First-principles data

We ran rev-vdW-DF2 on α-Li2IrO3 and found that its Ir spin moment is 0.51 μB. Measurements on it find an ordered moment of 0.4 μB (for Ir, 5.9 K, neutron powder diffraction). When BaIrO3 (space group Pm-3m) is calculated with DFT-r2SCAN, the Ir spin moment is 0.27 μB.